Simulation summary

MnRh2TeO8 (P2/m) by OFR2 -> calculated VBM–CBM gap 0.00 eV
MgBeZn$_{4}$S$_{6}$ (No. 8), ε_[100] = +2%, uniaxial by PBEsol+D3(BJ) -> calculated VBM–CBM gap 2.45 eV
TeBr (P-1) by HSE06@PBE -> calculated VBM–CBM gap 1.40 eV
ordered Rb0.5K2.5As (No. 156) by DFT-r2SCAN -> calculated VBM–CBM gap 0.45 eV
AmOBr, 2D sheet by DFT-r2SCAN (remark: doubtful) -> calculated VBM–CBM gap 0.00 eV
AuCuBr$_{6}$ (No. 143) by PBEsol+DMFT -> calculated VBM–CBM gap 0.00 eV
Ca$_{2}$BiInS$_{5}$ (No. 36), external pressure of 6 GPa by DFT-PBEsol -> calculated VBM–CBM gap 1.49 eV
Au$_{6}$In$_{5}$Bi (No. 155), ε_[1$\bar{1}$00] = +3%, uniaxial by r2SCAN+SOC -> calculated VBM–CBM gap 0.00 eV
VCr$_{2}$ (No. 11) by DFT-PBEsol -> calculated VBM–CBM gap 0.00 eV
kaliochalcite (KH$_{3}$Cu$_{2}$S$_{2}$O$_{10}$) by DFT-PBEsol -> calculated VBM–CBM gap 0.35 eV
GeSi$_{7}$C$_{2}$ (No. 44) by rMS-RPBEl -> calculated VBM–CBM gap 0.00 eV
CS$_{2}$ (No. 136) by HSE06+D3 -> calculated VBM–CBM gap 4.07 eV
TlLi2BiCl6 (R-3), at 0.5 GPa by DFT-HSE06 -> calculated VBM–CBM gap 4.21 eV
TaTe2 (R3m), at 6 GPa by DFT (LDA) -> calculated VBM–CBM gap 0.00 eV [experimental value: TaTe2 (C2/m) at ambient pressure: band gap = 0 eV (metallic, no gap)]
KUCuS$_{3}$ (No. 63) by DFT-PBEsol -> calculated VBM–CBM gap 0.00 eV
Hg$_{6}$S$_{5}$Te (No. 146) by B3LYP -> calculated VBM–CBM gap 0.47 eV
C$_{2}$N$_{2}$S$_{3}$ (No. 62) by HSE12s -> calculated VBM–CBM gap 3.95 eV
CsBiS2 (R3m) by evGW0@PBEsol -> calculated VBM–CBM gap 1.99 eV [experimental value: CsBiS2 (β, CsSbS2 type, P21/c): band gap = 1.43 eV]
Pb$_{7}$SSe$_{4}$Te$_{2}$ (No. 166) by DFT-HSE06 -> calculated VBM–CBM gap 0.91 eV
Rh$_{8}$Co (No. 139), external pressure of 4 GPa by BEEF-vdW -> calculated VBM–CBM gap 0.00 eV
CaSnS$_{2}$ (No. 166) by r2SCANh -> calculated VBM–CBM gap 1.97 eV
NaLi$_{5}$O$_{6}$ (No. 155) by DFT-PBEsol -> calculated VBM–CBM gap 1.76 eV
Al$_{3}$B$_{5}$P$_{5}$As$_{3}$ (No. 156) by N12-SX -> calculated VBM–CBM gap 0.40 eV
Ga2Al3InN6 (P1) by DFT-HSE06 -> calculated VBM–CBM gap 3.44 eV
Tl2WBr6 (Fm-3m), -2% biaxial strain in the (111) plane by DFT-HSE06 (remark: doubtful: the cell isn't fully relaxed) -> calculated VBM–CBM gap 0.00 eV
C$_{6}$H$_{6}$BrN (No. 11), external pressure of 1.5 GPa by HSE06+D3(BJ) -> calculated VBM–CBM gap 4.72 eV
Ga$_{2}$S$_{2}$Te (No. 166), ε$_{biax}$ = -1% in the (0001) plane by r2SCAN+D3(BJ) -> calculated VBM–CBM gap 0.00 eV
hcp Ni (P63/mmc), -2% biaxial strain in the (10-10) plane by DFT (LDA) -> calculated VBM–CBM gap 0.00 eV [experimental value: unstrained Ni (Fm-3m): band gap = 0 eV (a metal, no gap)]
VS$_{2}$H (No. 160), constrained to the TaS$_{2}$H lattice by r2SCAN+D3(BJ) -> calculated VBM–CBM gap 0.50 eV
Na$_{3}$Nb$_{2}$S$_{11}$ (No. 15) by DFT-HSE06 -> calculated VBM–CBM gap 2.12 eV
CrGaB2O6 (R-3), spins parallel by DSH -> calculated VBM–CBM gap 7.38 eV
Mg$_{2}$Hg$_{3}$Se$_{5}$ (No. 119) by DFT-r2SCAN -> calculated VBM–CBM gap 0.61 eV